Q: What does r2SCAN+U+rVV10 give for C<sub>10</sub>H<sub>32</sub>CoN<sub>6</sub>O<sub>16</sub>S<sub>2</sub> (space group P-1, No. 2)?
A: The cobalt site moment is 2.65 μ_B.

Task: estimate the r2SCAN+U result for UFr<sub>3</sub>F<sub>7</sub> (space group Cm, No. 8).
Answer: uranium site moment 1.67 μ_B

Q: What does r2SCAN+rVV10 give for PuScLiCl<sub>6</sub> (space group P-31c, No. 163)?
A: The scandium site moment is 0.21 μ_B and the plutonium site moment is 5.29 μ_B.

Q: What does r2SCAN meta-GGA give for NpP<sub>2</sub>O<sub>7</sub> (space group Pa-3, No. 205)?
A: The neptunium site moment is 2.60 μ_B.

Task: estimate the r2SCAN+rVV10 result for Rb4HgPu3S8 (space group R-3m).
Answer: plutonium site moment 4.51 μ_B

Task: estimate the r2SCAN meta-GGA result for PtMgCa<sub>2</sub>Ba (space group P4/mmm, No. 123).
Answer: barium site moment 0.20 μ_B and platinum site moment 0.10 μ_B

Q: What does r2SCAN meta-GGA give for CoFe<sub>2</sub> (space group P-1, No. 2)?
A: The cobalt site moment is 2.02 μ_B.

Task: estimate the r2SCAN meta-GGA result for PtTa<sub>6</sub>Sb (space group Pm-3, No. 200).
Answer: tantalum site moment 0.09 μ_B and platinum site moment 0.12 μ_B

Q: What does r2SCAN meta-GGA give for NaNiUS3 (space group Cmcm)?
A: The nickel site moment is -0.69 μ_B and the uranium site moment is 1.72 μ_B.

Task: estimate the r2SCAN meta-GGA result for Fe<sub>3</sub>Mn<sub>3</sub>MgP<sub>4</sub> (space group P-6m2, No. 187).
Answer: manganese site moment 2.83 μ_B and iron site moment 1.02 μ_B

Task: estimate the r2SCAN meta-GGA result for YbC<sub>2</sub> (space group I4/mmm, No. 139).
Answer: ytterbium site moment 0.28 μ_B

Task: estimate the r2SCAN meta-GGA result for Eu6NpO12 (space group R-3).
Answer: europium site moment 5.95 μ_B and neptunium site moment 1.05 μ_B

Task: estimate the r2SCAN meta-GGA result for SrCuHg2F8 (space group P-1).
Answer: copper site moment 0.75 μ_B

Experimentally, V2CoBaNa2O8 (P-3m1) has an ordered moment of 2.2 μB (for Co, 0.3 K, neutron powder diffraction).
Q: What does r2SCAN+U give for V<sub>2</sub>CoBaNa<sub>2</sub>O<sub>8</sub> (space group P-3, No. 147)?
A: The cobalt site moment is 2.62 μ_B and the vanadium site moment is 0.04 μ_B.

Task: estimate the r2SCAN+U+rVV10 result for V3SeBr7 (space group Cm).
Answer: selenium site moment -0.11 μ_B

Task: estimate the r2SCAN meta-GGA result for CdNi<sub>4</sub>Ce (space group F-43m, No. 216).
Answer: cerium site moment -0.06 μ_B and nickel site moment 0.04 μ_B